Simulation summary

When CsLiCrO4 (No. 216) (+3% biaxial strain in the (111) plane) is calculated with AM05, the atomic volume is 20.5 A^3/atom.
When TiMoN (No. 160) is calculated with GGA-PBE, the atomic volume is 12.3 A^3/atom.
We ran PET-MAD-S 1.6 (machine-learned potential) on Hf2ZrTiN4 (Cm) and found that its atomic volume is 11.3 A^3/atom.
We ran PET-OMat-S (machine-learned potential) on Zn2GeSiN4 (No. 7) (-1.5% uniaxial strain along [001]) and found that its atomic volume is 11.1 A^3/atom.
When Pt2Ni2GeSi3 (No. 6) (+1.6% biaxial strain in the (100) plane) is calculated with GGA-PBE, the atomic volume is 14.5 A^3/atom.
When YInAlN3 (No. 44) is calculated with PET-MAD-S 1.6 (machine-learned potential), the atomic volume is 11.9 A^3/atom.
When CuMnSb (I-4m2) (+2% biaxial strain in the (100) plane) is calculated with GGA-PBE, the atomic volume is 19.3 A^3/atom.
When HfPdSi (Pnma) is calculated with PET-MAD-S 1.6+D3(BJ) (machine-learned potential), the atomic volume is 15.8 A^3/atom. When it is measured, the volume is 16.05 Å³/atom (diffraction).
We ran LDA on CuO (No. 131) (+1.5% biaxial strain in the (001) plane) and found that its atomic volume is 10.5 A^3/atom. As measured, unstrained CuO (C2/c) has a volume of 10.13 Å³/atom (diffraction).
When rocksalt LiCl is calculated with GGA-PBE, the atomic volume is 17.0 A^3/atom. Experiment gives it a volume of 17.00 Å³/atom (diffraction).
We ran GGA-PBE on AgO (No. 131) (+0.8% biaxial strain in the (001) plane) and found that its atomic volume is 15.4 A^3/atom. Experiment gives unstrained AgO (C2/c) a volume of 13.31 Å³/atom (diffraction).
We ran GGA-PBE on CuGaW2O8 (No. 3) (-2% uniaxial strain along [100]) and found that its atomic volume is 11.0 A^3/atom.
We ran MACE-MPA-0 (machine-learned potential) on CuPt-ordered InGaP2 (R3m) and found that its atomic volume is 23.9 A^3/atom.
When Co3NiSi4 (No. 146) (at 12 GPa) is calculated with GFN1-xTB (tight binding), the atomic volume is 11.0 A^3/atom.
When LaNi2P2 (No. 139) is calculated with GGA-PBE, the atomic volume is 15.5 A^3/atom. In the lab, it shows a volume of 15.47 Å³/atom (diffraction).
When alpha-quartz SiO2 (P3121) is calculated with GGA-PBEsol, the atomic volume is 12.8 A^3/atom. In the lab, it shows a volume of 12.62 Å³/atom (diffraction).
We ran vdW-DF-C09 on InBNSb (No. 156) (+2.4% biaxial strain in the (0001) plane) and found that its atomic volume is 18.3 A^3/atom.
When fcc Sn is calculated with PET-MAD-S 1.6 (machine-learned potential), the atomic volume is 27.2 A^3/atom. When Sn (I41/amd) is measured, the volume is 27.06 Å³/atom (298 K, diffraction).
We ran PBE+U on Eu3Sm2Sn2Ge8 (P-3m1) and found that its atomic volume is 25.9 A^3/atom.
We ran MACE-MPA-0 (machine-learned potential) on Ga3Al2Sb5 (No. 160) (+1.5% uniaxial strain along [1-100]) and found that its atomic volume is 30.1 A^3/atom.
We ran vdW-DF-C09 on SnGeBi4Te8 (No. 12) and found that its atomic volume is 32.5 A^3/atom.
We ran WC on In2GaSbAs2 (No. 44) and found that its atomic volume is 28.8 A^3/atom.
When fluorite-type CoSi2 (at 3 GPa) is calculated with PET-OMAD-S (machine-learned potential), the atomic volume is 12.3 A^3/atom. Experiment gives CoSi2 (Fm-3m) at ambient pressure a volume of 12.87 Å³/atom (diffraction).
When NaH4BO4 (P21/c) is calculated with PBE+D3(BJ), the atomic volume is 8.6 A^3/atom. Experiment gives it a volume of 8.88 Å³/atom (diffraction).